Simulation summary

MACE-MPA-0+D3(BJ) (machine-learned potential) gives zircon-type ZrSiO₄ an average volume per atom of 11.2 Å3/atom. Measurements on ZrSiO4 (I41/amd) find a volume of 10.90 Å³/atom (diffraction).

GGA-PBEsol gives Cs₂SrSn₂Se₄ [#12] a CBM effective mass of 0.32 m0.